With derived from HSE06, and from the study of doping limits (r2SCAN, against HSE06's band edges), we obtain for chalcopyrite AlAgSe2 an energy difference between the n-type and p-type doping limits of 1.68 eV.
Calculations on Au2Na6Cs (P4/mmm) with r2SCAN+rVV10 yield a V/N of 32.7 Å³/atom.
With r²SCAN, we obtain for Hg5Te4Se (R3m) a formation energy per atom of -0.20 eV/atom.
Experiment gives InAs (F-43m) a bulk modulus of 58 GPa. With r2SCAN+rVV10, we obtain for wurtzite InAs a bulk modulus K of 60 GPa.